* zinc molybdate (ZnMoO₄) (I4₁/a): r²SCAN static permittivity 19.3 [observed: ZnMoO4 (P-1): static permittivity 8.67 (ceramic, microwave frequency)]
* KBiSe2 (R3m), at 6 GPa: r²SCAN static permittivity 24.9
* niobium pentoxide (Nb₂O₅) (C2/m), +2% [001] uniaxial strain: r²SCAN static permittivity 35.6 [observed: unstrained Nb2O5 (amorphous): static permittivity 40]
* IrRbK₂H₆ (Fm3̄m): r2SCAN+D3(BJ)-ATM static permittivity 7.4
* CaSrBa₂Te₄ (P2/m): GGA-PBEsol static permittivity 12.7
* gallium niobate (GaNbO₄) (C2/m): r²SCAN static permittivity 15.1
* ferroelectric lithium tantalate, (101̄0)-plane biaxial strain: +1.6%, cell clamped out of plane: r²SCAN static permittivity 38.4 [observed: unstrained LiTaO3 (R3c): static permittivity 41]
* cadmium gallate (CdGa₂O₄) (P4̄2m), -1.2% (001) biaxial strain: GGA-PBEsol static permittivity 8.3
* β-NaFeO2-type magnesium silicon nitride, -1.2% [100] uniaxial strain: r²SCAN static permittivity 8.3 [observed: unstrained MgSiN2 (Pna21): static permittivity 9.5 (powder)]
* NbGaBa₂O₆ (Fm3̄m), +1.5% (111) biaxial strain: r2SCAN+D3(BJ)-ATM static permittivity 39.1
* PdCaF₆ (Fm3̄m), +3% (111) biaxial strain: r²SCAN static permittivity 4.6
* B-type scandium oxide (C2/m), -1.5% [001] uniaxial strain: r²SCAN static permittivity 23.0 [observed: unstrained Sc2O3 (phase not stated): static permittivity 14 (single crystal, 298 K, 50 Hz to 50 kHz)]
* CdCs₂GeS₄ (I4̄): GGA-PBEsol static permittivity 10.5
* AlGaAs₂ (Pmm2): r²SCAN static permittivity 11.7
* Li3SbS4 (P-43m): GGA-PBEsol (remark: doubtful) static permittivity 7.1
* silver indium telluride (AgInTe₂) (I4̄2m), +1% (110) biaxial strain: r²SCAN static permittivity 11.0 [observed: unstrained AgInTe2 (I-42d): static permittivity 8.1 (300 K, E perpendicular to [111])]